DFT results

According to PBEsol, BaSiN2 [I-42d, #122] (biaxial ε_∥ = +0.8%, (110) plane) (remark: without LO-TO splitting) has a highest phonon wavenumber at q = 0 (without LO–TO splitting) of 963 cm^-1.
At the TASK level, InZnAsS [R3m, #160] shows an average electron effective mass of 0.14 m_0.
Measurements on CaMoO4 (I41/a) find a band gap of 4.76 eV (single crystal, optical absorption edge). According to MGGAC, scheelite-type CaMoO4 [I41/a] has a calculated electronic band gap of 4.1 eV.
According to r²SCAN, In5As4Sb [I-4] has a lowest optical-branch frequency at the BZ center (negative for an imaginary mode) of 56.65 cm^-1, an average lattice thermal conductivity at room temperature of 14.80 W/m·K, a lattice thermal conductivity perpendicular to the c axis at room temperature of 15.02 W/m·K, a phonon thermal conductivity along the c-axis at room temperature of 14.36 W/m·K and a lattice thermal conductivity (κ_xx + κ_yy + κ_zz)/3 at room temperature with one isotope per element of 14.83 W/m·K.
In the lab, H2 (solid, P63/mmc) shows an optical gap of 10.9 eV (electronic excitation threshold at zero pressure). According to GW (G₀W₀@r²SCAN), H [Pa-3, #205] (remark: doubtful: the pseudopotential, basis or grid may have caused an error) has a calculated electronic band gap of 15.3 eV.
According to PBEsol, Cs5F4Br [C2/m] has a static k value of 9.
According to HSE12, AlOsCl6 [R-3m, #166] (remark: not the ground state) has a magnetic moment of 0.0 μB/atom.
In experiments on PbFBr (P4/nmm), the volume is 22.10 Å³/atom (diffraction). At the r²SCAN+SOC level, PbFBr [P4/nmm, #129] shows a V/N of 23 Å^3/atom.
At the r²SCAN level, ZnSrOTe [Cmc2_1, #36] shows a formation enthalpy of -1.8 eV atom⁻¹.
At the r²SCAN level, Ca2Co3Au [R-3m] (-2% biaxial strain in the (10-10) plane) shows a c-axis length of 13.65 Å, a calculated density of 7.527 g/cm^3, an average nearest-neighbor distance of 2.684 Å, a min. Co–1NN distance of 2.476 Å, a largest Co–ligand distance in the first coordination shell of 3.272 Å and a lattice strain perpendicular to the (10-10) planes of 1.532 %.
According to PET-OMAD-S (machine-learned potential), Ta4GeC2P [P-6m2, #187] has a V/N of 14 Å^3/atom.
According to r²SCAN, AgSrSi3 [I4mm, #107] (biaxial ε_∥ = +1.2%, (110) plane) has a V/N of 20 Å^3/atom.
At the LDA level, NiPdO2 [R-3m, #166] shows a DOS within ~0.2 eV of E_F of 0.608 states/eV per atom and a mean Fermi speed of 3.156 10⁵ m/s.
According to HSE03, BeS [P6_3/mmc, #194] (remark: doubtful: it includes the strain energy of another functional's geometry) has an energy relative to wurtzite of 543.9 meV atom⁻¹.
According to LDA, HfSiO4 [I4_1/amd, #141] (under +3% shear between [110] and [001]) has a calculated E_g^dir of 5.559 eV.
Experimentally, unstrained C (diamond, Fd-3m) has a band gap of 5.4 eV (0 K). At the HSE06 level, diamond (C) (uniaxial [110] strain of -1%) shows a calculated electronic band gap of 5.3 eV.
According to PBEsol, Ta2ZrHfSi2 [Fmm2, #42] has a DOS within ~0.2 eV of E_F of 0.540 states/eV per atom, a VRH shear modulus G of 121.3 GPa, a VRH Young's modulus of 297.4 GPa, a Drude plasma energy ħω_p averaged over directions of 3.996 eV, an orientation-averaged ρλ product of 14.26 10⁻¹⁶ Ω m² and a ν_H of 0.226.
At the HSE06+D3(BJ) level, LiSe5S3 [P1, #1] (remark: doubtful: it includes the strain energy of another functional's geometry) shows a formation enthalpy of 0.0 eV atom⁻¹.
At the BLYP level, B4AlPSb4 [R3m, #160] shows a DOS within ~0.2 eV of E_F of 0.140 states/eV per atom.
According to PBEsol, cubic Al3Ti (biaxial ε_∥ = -0.5%, (001) plane) has a DOS within ~0.2 eV of E_F of 0.588 states/eV per atom, a mean Fermi speed of 5.201 10⁵ m/s, an E_strained − E_unstrained of 0.542 meV atom⁻¹ and an average in-plane stress (tensile positive) of -1.156 GPa.
At the PBEsol level, Zn4BeS5 [I-4m2, #119] shows a calculated E_g^dir of 2.475 eV.
At the r²SCAN level, CdZn5SSe5 [Cm] shows a static k value of 9.
According to MN15, BaKSb [P6_3/mmc, #194] has a calculated E_g^dir of 1.464 eV.
Measurements on MgF2 (P42/mnm) find a band gap of 12.2 eV. At the evGW0@r²SCAN level, rutile MgF2 [P42/mnm] (started as Pnnm) shows a calculated electronic band gap of 12.4 eV.
According to r²SCAN, AlCuLaSi2 [I-4m2, #119] has a ρλ product along [001] of 8.322 10⁻¹⁶ Ω m².
According to HSE06+D3, SiBr4 [I-43m, #217] has a calculated E_g^dir of 5.622 eV.
At the PBEsol level, LaRuGe3 [I4mm] shows a formation enthalpy of -0.7 eV atom⁻¹.
According to PBEsol, RuRbF6 [R-3m, #166] has a magnetic moment of 0.4 μB/atom.
According to r²SCAN, Sn2CSi5 [P-42m, #111] has a calculated electronic band gap of 0.0 eV.
At the r²SCAN level, AlMgBa [I4/mmm, #139] shows an a-axis lattice constant of 4.870 Å, a c-axis length of 16.21 Å, a calculated density of 3.259 g/cm^3, an average nearest-neighbor distance of 3.147 Å, a min. Ba–1NN distance of 3.668 Å and a largest Ba–ligand distance in the first coordination shell of 4.242 Å.
According to HSE06, Sn7STe6 [R-3m, #166] (same cell size and shape as Pb7STe6) has a calculated electronic band gap of 0.4 eV.
According to LDA+SOC, PtSn2NbS8 [P2/m, #10] (remark: doubtful: it includes the strain energy of another functional's geometry) has a formation enthalpy of -0.6 eV atom⁻¹.